Within optB86b-vdW, trigonal RuCoNiSi6 (No. 156) is found to have a density of states within about 0.2 eV of the Fermi level of 0.373 states/eV per atom. tetragonal Cd2HgBr3I3 (No. 119) (pressurized to 0.5 GPa) was studied in PBE+D3(BJ) (remark: doubtful), where its density of states within about 0.2 eV of the Fermi level equals 0.050 states/eV per atom. monoclinic PdNi (No. 12) was studied in rSCAN, where its density of states within about 0.2 eV of the Fermi level equals 1.297 states/eV per atom, its mean Fermi velocity equals 2.641 10⁵ m/s, its spin polarisation near the Fermi level equals -80.68 % and its largest spin moment on one atom equals 0.923 μB. When SrFeO2 (P4/mmm) is measured, the ordered moment is 3.6 μB (for Fe, at 10 K, by neutron diffraction, on a powder). tetragonal SrFeO2 (No. 123) (+2.4% biaxial strain parallel to (001), zero out-of-plane strain) was studied in DFT (PBEsol), where its density of states within about 0.2 eV of the Fermi level equals 0.470 states/eV per atom, its mean Fermi velocity equals 3.245 10⁵ m/s, its spin polarisation near the Fermi level equals -69.43 %, its largest spin moment on one atom equals 2.748 μB, its energy relative to the unstrained cell equals 14.65 meV/atom and its mean in-plane stress, positive in tension equals 7.456 GPa.